Calculated properties

According to PET-OMat-S (machine-learned potential), TaWSi2C4 [P3m1] (-1.6% biaxial strain in the (0001) plane) has a V/N of 11.8 Å³/atom.
At the PBE+D3(BJ) level, MoW2S4Se2 [P3m1, trigonal] (-2% strain applied along the [0001] axis) (remark: doubtful) shows an electron effective mass m* of 0.63 m₀.
At the PW91 level, LuFe2O4 [C2/m] (+2% biaxial strain in the (001) plane, other dimensions held) shows a net spin moment of 0.00 μ_B/atom. In the lab, unstrained LuFe2O4 (charge-ordered layered rhombohedral-derived, R-3m) shows a saturation moment per atom of 0.4143 μB (magnetisation).
According to MACE-MPA-0 (machine-learned potential), AuV6Si [Pm-3, cubic] has a V/N of 13.7 Å³/atom.
At the PBE+U level, sodium chromite [C2/m, monoclinic] (-3% biaxial strain parallel to (001)) shows a net spin moment of 0.00 μ_B/atom.
At the DFT-PBEsol level, CuMgHBr2 [P2/m] shows a hole conductivity effective mass (directional harmonic mean) of 1.124 m₀.
At the DFT-PBE level, Ga2NP [P3m1, trigonal] (-3% biaxial strain parallel to (0001)) shows a V/N of 15.4 Å³/atom.
According to DFT-PBEsol, magnesium niobate [P42/mnm, tetragonal] (remark: doubtful: it includes the strain energy of another functional's geometry) has a formation energy of -2.78 eV/atom. Experiment gives MgNb2O6 (Pbcn) a formation enthalpy of -2576 kJ/mol (powder, DSC heat of reaction of MgO with Nb2O5).